At the HSE06 level, lithium metasilicate (Li2SiO3) (space group Cmc2_1, No. 36) shows a calculated energy band gap of 7.20 eV.
At the MS-B86bl level, B4AsP3 (space group Cm, No. 8) shows an E_form of -0.36 eV/atom.
At the r²SCAN level, CuIn3Sb2Te2 (space group P-4m2) (-3% uniaxial strain along [100]) shows a min. optical phonon freq. at Γ (imag. as negative) of 34.83 cm⁻¹.
At the MACE-MPA-0 (machine-learned potential) level, Ti3PtN (space group Pm-3m, No. 221) shows a bulk modulus of 191 GPa.
At the GFN1-xTB (tight binding) level, GeBi2SeTe3 (space group R3m, No. 160) (+3.6% biaxial strain in the (11-20) plane) (remark: without LO-TO splitting) shows a highest phonon wavenumber at q = 0 (without LO–TO splitting) of 230 cm⁻¹.
At the SevenNet-0 (machine-learned potential) level, In5AlSb6 (space group R3) shows an elastic tensor component C44 of 11.17 GPa, a Poisson's ratio ν_H in the Hill approximation of 0.354, an empirically predicted hardness H_V of 1.878 GPa, a polycrystalline longitudinal sound velocity of 3.255 km/s, a S-wave velocity of the polycrystalline material of 1.548 km/s and a Debye temperature derived from elastic moduli of 157.8 K.
According to r²SCAN+SOC, Au3CuAg2 (space group C2/m, No. 12) (+3% uniaxial strain along [010]) has a near-Fermi-level density of states (DOS, window half-width ≈ 0.2 eV) of 0.268 states/eV per atom.
According to HSE06, NbRu2Pt (space group P4/mmm, No. 123) has a bulk modulus of 306 GPa.
According to HSE06, Li2NaTa3O9 (space group P-3m1, No. 164) has a calculated lowest direct band-gap energy E_dir of 3.928 eV.
According to GGA-PBEsol, NbGa3 (space group I4/mmm) (-0.8% uniaxial strain along [001]) has a near-Fermi-level density of states (DOS, window half-width ≈ 0.2 eV) of 0.156 states/eV per atom, a mean carrier speed at the Fermi energy of 3.495 10⁵ m/s, a basal-plane Drude plasma energy ħω_p of 2.306 eV, a ρ × λ (directional average) of 43.58 10⁻¹⁶ Ω m², a resistivity–mean free path product in the basal plane of 47.83 10⁻¹⁶ Ω m² and a c-axis resistivity scaling figure of merit (ρ_0λ) of 36.99 10⁻¹⁶ Ω m².
At the GGA-PBEsol level, TiHfCN (space group P4mm) shows a bulk modulus of 265 GPa.
According to PET-OMAD-S+D3(BJ) (machine-learned potential), In3GaSb4Se4 (space group Cm) has an E_form of -0.21 eV/atom.
At the PET-MAD-S 1.6+D3(BJ) (machine-learned potential) level, Sr3Sc2O6 (space group I4/mmm, No. 139) shows a G_Hill of 55.74 GPa, an E_Hill of 143.1 GPa, an elastic tensor component C11 of 172.5 GPa, an elastic tensor component C12 of 101.9 GPa, an elastic tensor component C13 of 65.51 GPa and an elastic tensor component C33 of 182.9 GPa.
At the HSE06 level, Na2Te5 (space group C2/m, No. 12) shows a calculated lowest direct band-gap energy E_dir of 0.662 eV.
At the HSE06 level, Pb2TeBr2 (space group R-3m, No. 166) (on the lattice of Pb2TeI2) shows a calculated lowest direct band-gap energy E_dir of 2.293 eV.
According to mBJ, RbLiSnCl6 (space group P312, No. 149) (-0.8% biaxial strain in the (0001) plane) has a calculated energy band gap of 4.44 eV.
At the PET-MAD-S 1.6 (machine-learned potential) level, Ca2SnO4 (space group Pbam) shows a mean atomic volume of 13.0 Å³ per atom. When it is measured, the volume is 13.02 Å³/atom (diffraction).
At the RPA@r²SCAN level, Be4S3O (space group P-43m, No. 215) shows an E_form of -1.62 eV/atom.
According to HISS, Mo2Si (space group I4/mcm, No. 140) has a mean atomic volume of 14.1 Å³ per atom.
At the r²SCAN+SOC level, Sn3ZnSe4 (space group Amm2, No. 38) (remark: doubtful: it includes the strain energy of another functional's geometry) shows an E_form of -0.41 eV/atom.
At the HSE06 level, BaSrCoPdN (space group Imma, No. 74) shows an E_form of -0.34 eV/atom.
At the SevenNet-0 (machine-learned potential) level, CsPdBr3 (space group C2/m, No. 12) (remark: doubtful: it relaxed to a cell whose proportions differ from the given one's by over 8%) shows a mean atomic volume of 40.2 Å³ per atom.
According to PBEsol+DMFT, TiMn2Ga (space group Fm-3m, No. 225) has a largest screened d-shell local moment in the paramagnetic phase of 2.021 μB and a largest instantaneous d-electron local moment of 2.734 μB.
According to GGA-PBEsol, MgAs2S6 (space group C2/m, No. 12) has a G_Hill of 16.50 GPa, an E_Hill of 42.03 GPa, a Poisson's ratio ν_H in the Hill approximation of 0.274, a polycrystalline longitudinal sound velocity of 4.104 km/s, a S-wave velocity of the polycrystalline material of 2.289 km/s and a Debye temperature derived from elastic moduli of 273.0 K.
At the r²SCAN level, Si5C (space group I-4m2) (at 2.5 GPa) shows a relative change in volume ΔV/V_0 of -2.026 %.
At the r²SCAN level, Pt5Au (space group P4/mmm) (+2.4% biaxial strain in the (001) plane, other dimensions held) shows a min. optical phonon freq. at Γ (imag. as negative) of 35.75 cm⁻¹.
According to r²SCAN+D3(BJ), Bi2AsP5S12 (space group Pm, No. 6) (remark: doubtful: the cell and its end members may not have kept one structure) has a formation energy referenced to the P21/m phases of BiAs3S6 and BiP3S6 of 0.811 meV/atom.
According to GGA-PBEsol, LiYSe2 (space group P-3m1, No. 164) has an E_form of -1.69 eV/atom.
At the GGA-PBEsol level, RbK3Se2 (space group P-4m2) shows a mean atomic volume of 38.2 Å³ per atom.
At the HSE06 level, Sc4Au3In (space group R-3m) (at 1.5 GPa) shows a min. optical phonon freq. at Γ (imag. as negative) of 22.12 cm⁻¹.
According to r²SCAN+rVV10, Ni3Sn (space group I4/mmm, No. 139) has a near-Fermi-level density of states (DOS, window half-width ≈ 0.2 eV) of 0.604 states/eV per atom and a mean carrier speed at the Fermi energy of 4.180 10⁵ m/s.
According to GGA-PBEsol, Cu2ScAlS3Se (space group P1, No. 1) (remark: without LO-TO splitting) has a highest phonon wavenumber at q = 0 (without LO–TO splitting) of 434 cm⁻¹.